{"compound": "ordered W₀.₅Mo₀.₅Se₂", "space_group": "Pmma", "system": "atomically thin sheet, 2-layer", "method": "PBE+D3(BJ)", "cleaving energy [J/m²]": 0.59}
{"compound": "ordered Hf₀.₂₅Zr₀.₇₅O₂", "space_group": "Pmm2", "system": "vanadium substitutional on Zr (site 2 of 2), 1 out of 6", "method": "r²SCAN", "cell parameter a [Å]": 3.514, "cell length b [Å]": 7.264, "cell parameter along the c axis [Å]": 5.225, "doped-site bond distance d_avg, averaged over the 4 nearest neighbours [Å]": 1.855, "change in average atomic volume [%]": -0.894}
{"compound": "bct Sn", "space_group": "I4/mmm", "system": "Pb_Sn, doped with 3.12% lead", "method": "r²SCAN+rVV10", "D(E) averaged from about 0.4 eV below to about 0.4 eV above EF [states/eV per atom]": 0.522}
{"compound": "Ga₄Ni₃", "space_group": "C2/m", "system": "(1 1 0) facet, 10.9 Å thick", "method": "WC", "D(E) averaged from about 0.2 eV below to about 0.2 eV above EF [states/eV per atom]": 0.510}
{"compound": "ordered Ge₀.₄Si₀.₆", "space_group": "C2/m", "system": "Ga_Si (next to 4 Ge), 1 out of 18", "method": "LDA", "remark": "doubtful", "substitution energy E_sub [eV]": 0.18}
{"compound": "SnSi₂Ge₃", "space_group": "I4̄m2", "system": "(1 0 0) facet, hydrogen-terminated film, 8.2 Å thick", "method": "PBE", "VBM depth below vacuum [eV]": 4.41}
{"compound": "AlInCdO₄", "space_group": "R3m", "method": "PBE", "effective mass of electrons [m_0]": 0.21}
{"compound": "MnAs2O6", "space_group": "P-31m", "method": "PBEsol", "ΔEf [eV/atom]": -1.30}
{"compound": "diamond (C)", "system": "(1 1 1) facet, hydrogen-terminated film, 18.5 Å thick", "method": "PBE0@PBE", "electron affinity [eV]": 0.46}
{"compound": "AlLiS₂", "space_group": "P3m1", "system": "(112̄0) facet, 11.3 Å thick", "method": "PBE", "electron affinity [eV]": 3.75}
{"compound": "PdFeZrSi₂", "space_group": "I4̄m2", "method": "PBE", "lowest q = 0 optical phonon frequency ν_opt (minus sign if imaginary) [cm-1]": 131.0}
{"compound": "C15b Laves phase SnCu₄Mg", "system": "In_Mg, 1 out of 4", "method": "PBEsol", "D(E) averaged from about 0.4 eV below to about 0.4 eV above EF [states/eV per atom]": 0.179}
{"compound": "ordered Al₀.₅In₀.₅Sb₀.₇₅As₀.₂₅", "space_group": "Cmm2", "method": "revPBE+D3(BJ)", "computed band gap [eV]": 0.34}
{"compound": "Sn₂Pb₃S₄Se", "space_group": "R3m", "system": "(112̄0) facet, 6.4 Å thick", "method": "WC", "computed minimum direct band gap [eV]": 0.705}
{"compound": "MnSe₂", "space_group": "Pa3̄", "system": "(0 0 1) facet, 8.7 Å thick", "method": "LDA", "remark": "not the ground state; doubtful: it includes the strain energy of another functional's geometry", "surface energy per unit area [J/m²]": 0.94}
{"compound": "ordered W₀.₅Mo₀.₅O₃", "space_group": "Amm2", "system": "atomically thin sheet, 2-layer", "method": "rev-vdW-DF2", "remark": "doubtful", "WF [eV]": 8.14}
{"compound": "HfZrN2I2", "space_group": "R3m", "system": "sheet, 2 layers", "method": "LDA", "remark": "doubtful", "VBM depth below vacuum [eV]": 4.91}
{"compound": "ordered Mg₀.₅Zn₀.₅O", "space_group": "P3m1", "system": "(112̄0) facet, 9.8 Å thick", "method": "r²SCAN", "mean nearest-neighbour (NN) spacing [Å]": 1.925, "height difference between the highest and lowest nuclei in the film [Å]": 8.187, "shortest interatomic distance d_min [Å]": 1.865}
{"compound": "Fe₂Mn₂NbTi", "space_group": "Cmc2₁", "method": "LDA", "average nearest-neighbor distance around Mn (CN = 6) [Å]": 2.335}
{"compound": "SiGe", "space_group": "Pmma", "system": "(001) surface, 5.6 Å film, hydrogen-capped", "method": "HSE06@PBE", "computed minimum direct band gap [eV]": 2.585}
{"compound": "rocksalt BaS", "method": "PET-MAD-S 1.6 (machine-learned potential)", "mean atomic volume [Å³/atom]": 33.1, "expt.": "volume = 32.58 Å³/atom (diffraction)"}
{"compound": "antiperovskite AlLa₃C", "system": "Sb_Al, 1 out of 8", "method": "revPBE+D3(BJ)", "remark": "doubtful: it includes the strain energy of another functional's geometry", "substitution energy E_sub [eV]": -2.48}
{"compound": "NaO4I", "space_group": "C2/c", "system": "N substituting for O, 1 in 16", "method": "LAK", "net spin magnetization integrated over the cell [μ_B]": 1, "highest spin magnetic moment among all atomic sites [μ_B]": 0.619}
{"compound": "Te8Se", "space_group": "C2", "system": "(100) surface, 14.8 Å film", "method": "LDA", "electron affinity [eV]": 4.44}
{"compound": "Ta3Nb3C2N4", "space_group": "Cm", "system": "neutral N vacancy (site 3 of 4), 36-atom cell", "method": "PBEsol", "average outward movement of the atoms coordinating the defect site [Å]": 0.004, "max. displacement of host atoms [Å]": 0.048}
{"compound": "2H-WSe₂", "space_group": "P6₃/mmc", "system": "V_Se⁰, 24-atom cell, Se-rich growth conditions", "method": "PBE+D3(BJ)", "ΔEf [eV]": 3.23}
{"compound": "B₂S₂Te", "system": "V_Te⁰ in a sheet, 35 atoms per supercell", "method": "PBE", "D(E) averaged from about 0.4 eV below to about 0.4 eV above EF [states/eV per atom]": 0.344}
{"compound": "In3PAsSb", "space_group": "Imm2", "system": "(100) surface, 6.5 Å film", "method": "LDA", "remark": "doubtful", "WF [eV]": 4.85}
{"compound": "TiSi", "space_group": "Cmmm", "system": "(0 1 0) facet, 6.3 Å thick", "method": "PBE", "mean nearest-neighbour (NN) spacing [Å]": 2.633, "height difference between the highest and lowest nuclei in the film [Å]": 4.187, "shortest interatomic distance d_min [Å]": 2.632}
{"compound": "Hf₃O₈", "space_group": "Cmmm", "system": "(0 1 0) facet, 5.6 Å thick", "method": "SevenNet-0 (machine-learned potential)", "surface energy per unit area [J/m²]": 0.88}
{"compound": "WNbTeS₃", "system": "atomically thin sheet", "method": "PBEsol", "computed band gap [eV]": 0.00}
{"compound": "ordered Cd₀.₅Mg₀.₅Cl₂", "space_group": "C2/m", "method": "LDA", "computed band gap [eV]": 3.61}